[DFT (PBEsol)] rhombohedral Al₄C₃, -2% biaxial strain in the (10-10) plane (remark: without LO-TO splitting): maximum zone-center phonon frequency (no LO-TO splitting) = 907 cm^-1 [experiment: unstrained Al4C3 (R-3m): highest zone-centre phonon 864.4 cm⁻¹ (powder, Raman)]
[PET-OMat-S (machine-learned potential)] AlB₃P₂As₂ (P3m1, No. 156), +1% biaxial strain in the (0001) plane (remark: without LO-TO splitting): maximum zone-center phonon frequency (no LO-TO splitting) = 726 cm^-1
[HSE06 hybrid DFT] CuAlBr₄ (I4̄, No. 82), on the lattice of CuAlCl4 (remark: without LO-TO splitting): maximum zone-center phonon frequency (no LO-TO splitting) = 403 cm^-1
[DFT (PBEsol)] YZn3Ru2 (Cmmm) (remark: without LO-TO splitting): maximum zone-center phonon frequency (no LO-TO splitting) = 286 cm^-1
[DFT (PBEsol)] wurtzite InP (P63mc), -2.4% biaxial strain in the (11-20) plane (remark: without LO-TO splitting): maximum zone-center phonon frequency (no LO-TO splitting) = 342 cm^-1 [experiment: InP (F-43m): highest zone-centre phonon 304 cm⁻¹ (at room temperature, by Raman scattering, on a single crystal)]
[SevenNet-0 (machine-learned potential)] Sr₂CaRuS₆ (I4/m, No. 87) (remark: without LO-TO splitting): maximum zone-center phonon frequency (no LO-TO splitting) = 321 cm^-1
[PET-OMAD-S (machine-learned potential)] Hg₂Zn₂Se₃Te (Pm, No. 6) (remark: without LO-TO splitting): maximum zone-center phonon frequency (no LO-TO splitting) = 207 cm^-1
[r2SCAN meta-GGA] CaF2-type PtGa₂, +2% uniaxial strain along [001], other dimensions held (remark: without LO-TO splitting): maximum zone-center phonon frequency (no LO-TO splitting) = 162 cm^-1
[DFT (PBEsol)] HfSiO₄ (I4₁/amd, No. 141), -1% biaxial strain in the (110) plane (remark: without LO-TO splitting): maximum zone-center phonon frequency (no LO-TO splitting) = 1021 cm^-1 [experiment: unstrained HfSiO4 (I41/amd): highest zone-centre phonon 1018 cm⁻¹ (Raman spectroscopy)]
[r2SCAN+D3(BJ)] Sn2S2SeTe (P3m1) (remark: without LO-TO splitting): maximum zone-center phonon frequency (no LO-TO splitting) = 316 cm^-1
[PET-OMat-S (machine-learned potential)] Ti₄WIn₃ (P4/mmm, No. 123) (remark: without LO-TO splitting): maximum zone-center phonon frequency (no LO-TO splitting) = 291 cm^-1
[DFT (PBEsol)] TiRu₇ (Cmm2, No. 35) (remark: without LO-TO splitting): maximum zone-center phonon frequency (no LO-TO splitting) = 273 cm^-1
[HSE06 hybrid DFT] L12 Mn3Ge (Pm-3m), +1% biaxial strain in the (001) plane (remark: doubtful; without LO-TO splitting): maximum zone-center phonon frequency (no LO-TO splitting) = 225 cm^-1
[HSE06 hybrid DFT] Sc₃Mn₂Pd (P4/mmm, No. 123) (remark: without LO-TO splitting): maximum zone-center phonon frequency (no LO-TO splitting) = 235 cm^-1
[DFT (PBEsol)] ThOsH6 (R-3m), at 4 GPa (remark: without LO-TO splitting): maximum zone-center phonon frequency (no LO-TO splitting) = 2069 cm^-1
[HSE06 hybrid DFT] Y₂Ni₂Te (P6̄m2, No. 187), +2% biaxial strain in the (0001) plane, other dimensions held (remark: without LO-TO splitting): maximum zone-center phonon frequency (no LO-TO splitting) = 205 cm^-1
[DFT-LDA] cubic Laves phase HfCr₂ (remark: without LO-TO splitting): maximum zone-center phonon frequency (no LO-TO splitting) = 383 cm^-1
[r2SCAN+D3(BJ)] HfSeTe (P3m1, No. 156) (remark: without LO-TO splitting): maximum zone-center phonon frequency (no LO-TO splitting) = 205 cm^-1
[rev-vdW-DF2] B₂AsN (P4̄m2, No. 115), +1.5% biaxial strain in the (001) plane (remark: without LO-TO splitting): maximum zone-center phonon frequency (no LO-TO splitting) = 822 cm^-1
[N12] MgTi₂W (P4/mmm, No. 123) (remark: doubtful: the result may have an error that comes from the set-up or the analysis; without LO-TO splitting): maximum zone-center phonon frequency (no LO-TO splitting) = 364 cm^-1
[PET-MAD-S 1.6+D3(BJ) (machine-learned potential)] Mg2PbZnSe4 (I-42m), on the lattice of Mg2HgZnSe4 (remark: without LO-TO splitting): maximum zone-center phonon frequency (no LO-TO splitting) = 311 cm^-1
[DFT (PBEsol)] PtPd2 (P-3m1), +1% biaxial strain in the (0001) plane (remark: without LO-TO splitting): maximum zone-center phonon frequency (no LO-TO splitting) = 209 cm^-1
[DFT (PBEsol)] stannite Cu₂CdSiTe₄ (I4̄2m, No. 121), -3% uniaxial strain along [100] (remark: without LO-TO splitting): maximum zone-center phonon frequency (no LO-TO splitting) = 352 cm^-1
[r2SCAN meta-GGA] Ti₂Sn (I4/mmm, No. 139), +2.4% shear strain between [001] and [100] (remark: without LO-TO splitting): maximum zone-center phonon frequency (no LO-TO splitting) = 270 cm^-1